Simulation summary

## sodium tetrathiophosphate (Na3PS4) (Pmn21)
PBEsol results
computed energy band gap: 2.78 eV
measured: Na3PS4 (P-421c): band gap 4.05 eV (powder, UV-vis diffuse reflectance)

## scandium monoantimonide (ScSb) (P63/mmc), at 1 GPa
PBEsol results
volume per atom: 24.7 Å³/atom
measured: ScSb (Fm-3m) at ambient pressure: volume 24.87 Å³/atom (diffraction)

## NbRh3Ge2 (niobium rhodium germanide) (P4/mmm)
HSE06 results
incompressibility: 226 GPa

## Rb2AsPS4 (P1)
MACE-MPA-0 (machine-learned potential) results
Debye temperature (elastic): 131.1 K

## MgLaCu2Ge2 (magnesium lanthanum copper germanide) (P-3m1), using the MgLaPd2Ge2 cell parameters
r2SCAN results
room-temperature resistivity: 27.4 uOhm cm

## Cu-Zn-In compound CuZnIn (F-43m), using the PtZnIn cell parameters
r2SCAN results
electronic density of states near the Fermi level (within about 0.2 eV): 0.341 states/eV per atom
average band velocity magnitude at E_F: 12.60 10⁵ m/s
ħω_p (directional average): 8.671 eV
ρ × λ (directional average): 8.531 10⁻¹⁶ Ω m²

## alpha-NbPd3, +1.8% shear deformation between [110] and [001]
HSE06 results
electronic density of states near the Fermi level (within about 0.2 eV): 0.336 states/eV per atom
average band velocity magnitude at E_F: 5.924 10⁵ m/s
E_strained − E_unstrained: 1.771 meV per atom
shear stress τ: 2.087 GPa

## Pb3Si5 (lead silicide) (Pmm2)
HSE06 results
ΔH_f: 0.34 eV/atom

## Cd2ZnSe3 (Cmc21), on the lattice of Cd2ZnS3
DD-RSH-CAM results
computed energy band gap: 2.77 eV
measured: unstrained Cd2ZnSe3 (alloy, P63mc): band gap 1.99 eV (295 K, photoluminescence)

## Cr3N2 (chromium nitride) (R-3m), -1.6% strain applied along the [1-100] axis
r2SCAN results
wavenumber of the lowest-lying optical phonon at the Brillouin zone centre (negative if imaginary): 162.0 cm-1

## zinc orthosilicate (Zn2SiO4) (I-42m), under uniaxial strain of +1% in the [001] direction, other dimensions fixed
PBE0 results
computed energy band gap: 5.27 eV
measured: unstrained Zn2SiO4 (willemite, R-3): band gap 5.4 eV

## ScCuSi (scandium copper silicide) (P63/mmc), biaxially strained by +0.8% in the (0001) plane
rSCAN results
electronic density of states near the Fermi level (within about 0.2 eV): 0.384 states/eV per atom
E_strained − E_unstrained: 1.410 meV per atom
mean biaxial stress (tension positive): 1.984 GPa

## Sc4AsSe3 (Cmmm)
HSE06 results
remark: without LO-TO splitting
highest optical phonon frequency at Γ: 273 cm-1

## Pb2GeSn (P-4m2)
PBEsol results
incompressibility: 38 GPa

## zinc metasilicate (ZnSiO3) (R3c)
r²SCAN+D3(BJ) results
m_h* (harmonic average over directions): 1.980 m_0

## Mo2TiTe6 (C2/m)
rev-vdW-DF2 results
volume per atom: 26.9 Å³/atom

## ZrGa2Ge (zirconium gallium germanide) (I4/mmm)
MS-PBEl results
computed energy band gap: 0.00 eV

## ZrMoSi2 (zirconium molybdenum silicide) (Pmc21)
r2SCAN results
electronic density of states near the Fermi level (within about 0.4 eV): 0.608 states/eV per atom

## Zn-Ru-Ga compound ZnRuGa (Cmcm)
r²SCAN-L results
electronic density of states near the Fermi level (within about 0.2 eV): 0.450 states/eV per atom

## Y-Ti-Cu compound YTiCu2 (P4/mmm), using the YTiRu2 cell parameters
r2SCAN results
computed energy band gap: 0.00 eV

## CaY2AlO (calcium yttrium aluminum oxide) (P4/mmm)
HSE06 results
ΔH_f: -1.39 eV/atom

## Ge (P43212), -1.5% biaxial strain in the (001) plane
N12-SX results
computed energy band gap: 1.07 eV

## MgBeZn2Te4 (magnesium beryllium zinc telluride) (P3m1)
SevenNet-0 (machine-learned potential) results
incompressibility: 45 GPa

## Cu2CdSnSeTe3 (Cm), -3% strain applied along the [010] axis
PBEsol results
remark: without LO-TO splitting
highest optical phonon frequency at Γ: 202 cm-1